| Formula | Space group | Case | Functional | Remark | Result | expt. |
|---|---|---|---|---|---|---|
| iron cobalt germanide Fe3Co4Ge | No. 123 | at 8 GPa | r²SCAN | - | lattice parameter a 3.978 Å; unit cell dimension c 5.632 Å; mass density 8.866 g/cm3; nearest-neighbor distance averaged over all atoms 2.431 Å; shortest Fe–X distance (X in the first shell) 2.424 Å; distance from iron to the furthest atom in its first coordination sphere 2.450 Å | - |
| LiLa2AuO2Te2 | No. 115 | - | r²SCAN | - | lattice parameter a 4.239 Å; unit cell dimension c 9.694 Å; mass density 7.329 g/cm3; nearest-neighbor distance averaged over all atoms 2.608 Å | - |
| KNaZn2P2 | P4mm | - | r²SCAN | - | lattice parameter a 4.088 Å; unit cell dimension c 7.591 Å; mass density 3.336 g/cm3; nearest-neighbor distance averaged over all atoms 2.691 Å; mean interatomic distance between zinc and its 4 nearest neighbouring atoms 2.495 Å | - |
| CsCo2P2 | I4/mmm | +0.8% uniaxial strain along [001] | r²SCAN | - | lattice parameter a 3.665 Å; unit cell dimension c 14.71 Å; mass density 5.256 g/cm3; nearest-neighbor distance averaged over all atoms 2.465 Å; shortest P–X distance (X in the first shell) 2.183 Å; distance from phosphorus to the furthest atom in its first coordination sphere 2.183 Å | - |
| Gd2MnFe2 | Immm | at 7.5 GPa | GGA-PBEsol | - | lattice parameter a 3.666 Å; length of lattice vector b 5.000 Å; unit cell dimension c 8.722 Å; mass density 9.996 g/cm3; nearest-neighbor distance averaged over all atoms 2.463 Å; shortest Gd–X distance (X in the first shell) 2.805 Å | - |
| Y6InAgZn4 intermetallic | No. 139 | - | r²SCAN | - | lattice parameter a 5.097 Å; unit cell dimension c 21.76 Å; mass density 5.979 g/cm3; nearest-neighbor distance averaged over all atoms 3.104 Å | - |
| TiSi5Mo2Ru4 | No. 139 | - | r²SCAN | - | lattice parameter a 4.176 Å; unit cell dimension c 18.07 Å; mass density 8.271 g/cm3; nearest-neighbor distance averaged over all atoms 2.546 Å | - |
| Be2Zn3S4Se | I-4m2 | - | r²SCAN | - | lattice parameter a 3.691 Å; unit cell dimension c 26.44 Å; mass density 3.885 g/cm3; nearest-neighbor distance averaged over all atoms 2.247 Å; shortest Be–X distance (X in the first shell) 2.163 Å; distance from beryllium to the furthest atom in its first coordination sphere 2.246 Å | - |
| lanthanum oxide bromide (LaOBr) | No. 129 | - | r²SCAN | - | lattice parameter a 4.141 Å; unit cell dimension c 7.654 Å; mass density 5.940 g/cm3; nearest-neighbor distance averaged over all atoms 2.698 Å | a = 4.147, c = 7.376 Å (PbFCl type, X-ray diffraction), density = 6.11 g/cm³ (PbFCl type, X-ray density from lattice constants, X-ray diffraction) |
| Ga4Sn | C2/m | - | GGA-PBEsol | - | lattice parameter a 7.771 Å; length of lattice vector b 4.314 Å; unit cell dimension c 6.368 Å; mass density 6.393 g/cm3; nearest-neighbor distance averaged over all atoms 2.663 Å; cell angle beta (conventional cell) 104.6 ° | - |
| BeZn3S2Se2 | No. 35 | -0.5% biaxial strain in the (001) plane | r²SCAN | - | lattice parameter a 7.578 Å; length of lattice vector b 7.621 Å; unit cell dimension c 5.427 Å; mass density 4.527 g/cm3; nearest-neighbor distance averaged over all atoms 2.250 Å; shortest Be–X distance (X in the first shell) 2.153 Å | - |
| Sr2Hf3O8 | C2/m | - | r²SCAN | - | lattice parameter a 11.86 Å; length of lattice vector b 6.516 Å; unit cell dimension c 5.451 Å; mass density 7.069 g/cm3; nearest-neighbor distance averaged over all atoms 2.126 Å; cell angle beta (conventional cell) 110.7 ° | - |
| solid hydrogen peroxide (HO) | P41212 | +2.4% biaxial strain in the (110) plane | HSE06+D3 | doubtful: two programs disagree under rVV10 | lattice parameter a 4.051 Å | unstrained HO (P41212): a = 4.016, c = 7.855 Å (single crystal, 110 K, X-ray diffraction) |
| AgCuGa2Te3S | No. 8 | - | r²SCAN | - | lattice parameter a 8.451 Å; length of lattice vector b 8.274 Å; unit cell dimension c 7.327 Å; mass density 5.697 g/cm3; nearest-neighbor distance averaged over all atoms 2.439 Å; cell angle beta (conventional cell) 124.3 ° | - |
| LaY2LuO6 | P3m1 | -1.5% biaxial strain in the (0001) plane | r²SCAN | - | lattice parameter a 3.654 Å; unit cell dimension c 11.98 Å; mass density 7.042 g/cm3; nearest-neighbor distance averaged over all atoms 2.278 Å; shortest O–X distance (X in the first shell) 2.186 Å; distance from oxygen to the furthest atom in its first coordination sphere 3.209 Å | - |
| antimonselite (antimony(III) selenide) | - | -1% uniaxial strain along [001] | HSE06+D3 | - | lattice parameter a 12.12 Å; length of lattice vector b 3.969 Å; unit cell dimension c 11.44 Å; mass density 5.802 g/cm3; nearest-neighbor distance averaged over all atoms 2.626 Å; shortest Sb–X distance (X in the first shell) 2.583 Å | Sb2Se3 (Pnma): a = 11.77, b = 3.962, c = 11.62 Å (diffraction, on the paper's own axes); unstrained Sb2Se3 (antimonselite, Pnma): density = 5.88 g/cm³ |